DFT results

| Formula | Symmetry | Case | Functional | Remark | Result | lab value |
|---|---|---|---|---|---|---|
| Cu3TaS2Te2 | #35 | +3% strain along the [010] axis, no transverse cell relaxation | hybrid DFT (HSE06) | - | calculated smallest direct gap 2.610 eV | - |
| 4H-SnS2 | P63mc | +1.5% biaxial strain in the (0001) plane | GW (G₀W₀@PBE) | - | calculated smallest direct gap 2.333 eV | unstrained SnS2 (CdI2 type (C6), P-3m1): smallest direct gap 2.88 eV (direct transition, optical absorption) |
| NaLi2BiBr6 | #148 | - | B1WC | - | calculated smallest direct gap 4.449 eV | - |
| ZnYGaSe2STe | P1 | on the lattice of ZnInGaSe2STe | HISS | - | calculated smallest direct gap 3.171 eV | - |
| TaNbAs2O10 | Amm2 | - | HISS | - | calculated smallest direct gap 5.902 eV; hole mass (harmonic mean over directions) 2.712 m_e; shear modulus (Hill average) 42.56 GPa; Young's modulus (Hill average) 114.1 GPa; Poisson's ratio (Hill average) 0.341; longitudinal speed of sound in a polycrystal 6.079 km/s | - |
| AgCuCdSiS4 | I-4 | - | Hartree-Fock | doubtful: it relaxed to a cell whose proportions differ from the given one's by over 8% | calculated smallest direct gap 8.949 eV | - |
| Al5P2As3 | #8 | under 6 GPa | optB88-vdW | - | calculated smallest direct gap 1.871 eV | - |
| Ga5As2Sb3 | #44 | keeping the Al5As2Sb3 lattice | GW (G₀W₀@r²SCAN) | - | calculated smallest direct gap 0.732 eV | - |
| Li2InAlS2Se2 | C2 | - | hybrid DFT (HSE06) | - | calculated smallest direct gap 3.557 eV | - |
| AlB2N3 | Imm2 | - | TM | - | calculated smallest direct gap 3.262 eV | - |
| ZnAl4Sb4S | #160 | - | hybrid DFT (HSE06) | - | calculated smallest direct gap 1.094 eV | - |
| Rb2TeO3 | P321 | - | DD-r²SCANH | - | calculated smallest direct gap 6.735 eV | - |
| BeHg3TeS3 | #160 | - | r²SCAN+D4 | - | calculated smallest direct gap 0.824 eV | - |
| rock-salt cadmium monosulfide | - | -0.5% axial strain in the [111] direction | hybrid DFT (HSE06) | - | calculated smallest direct gap 2.567 eV | unstrained CdS (P63mc): band gap 2.4 eV (295 K) |
| Cd2Mg4S3Se3 | #156 | - | DD-PBE0 | - | calculated smallest direct gap 2.915 eV | - |
| Ag3PS4 (silver orthothiophosphate) | #31 | - | HSEsol | - | calculated smallest direct gap 2.112 eV | optical gap 2.43 eV (at room temperature, by diffuse reflectance) |
| Si4GeSn3 | #3 | +1.2% axial strain in the [001] direction | HSE12s | doubtful | calculated smallest direct gap 0.214 eV | - |
| Mg2BeS3 | #9 | [010], [001] shear strain component = +1.5% | PBEsol0 | - | calculated smallest direct gap 5.182 eV | - |
| LaAlTa2O8 | #10 | - | hybrid DFT (HSE06) | - | calculated smallest direct gap 3.996 eV | - |
| SiSn | #44 | under 1 GPa | LC-ωPBE | - | calculated smallest direct gap 4.745 eV | - |
| HfZrTiO6 | #156 | - | HSE06+D3(BJ) | - | calculated smallest direct gap 3.992 eV; hole mass (harmonic mean over directions) 3.551 m_e | - |
| Sn2GeSiO8 | #44 | - | PBE0 | - | calculated smallest direct gap 4.302 eV | - |
| OsRuP4 | #10 | - | evGW@r²SCAN | - | calculated smallest direct gap 1.260 eV | - |
| In3AlP2Sb2 | #25 | keeping the In3AlAs2Sb2 lattice | evGW0@r²SCAN | - | calculated smallest direct gap 0.487 eV | - |
| CdInGaSe2Te2 | #5 | - | hybrid DFT (HSE06) | - | calculated smallest direct gap 1.762 eV | - |
| SnGeS2 | #6 | - | r²SCAN0+SOC | - | calculated smallest direct gap 1.794 eV | - |
| RbBrF2 | P63/mmc | +2% biaxial strain in the (0001) plane | hybrid DFT (HSE06) | - | calculated smallest direct gap 4.703 eV; energy relative to the unstrained cell 1.206 meV/atom; mean in-plane stress, positive in tension 0.341 GPa | - |
| BaTe (barium monotelluride) | #194 | - | GW (G₀W₀@HSE06) | - | calculated smallest direct gap 2.939 eV | - |
| chalcopyrite-type CuPN2 | - | -1.2% axial strain in the [001] direction | DFT (r2SCAN) | - | calculated smallest direct gap 2.365 eV | - |
| beta-trisilicon tetranitride | #176 | [0001], [1-100] shear strain component = +1.12% | DFT (LDA) | - | calculated smallest direct gap 4.300 eV | unstrained Si3N4 (cubic spinel, Fd-3m): band gap 4.8 eV (powder, soft X-ray absorption and emission spectroscopy) |
| Ga2S2Te | #109 | -3% axial strain in the [100] direction | GLLB-SC | - | calculated smallest direct gap 3.387 eV | - |
| Ba4SeTe3 | #65 | keeping the Pb4SeTe3 lattice | HISS | - | calculated smallest direct gap 1.857 eV | - |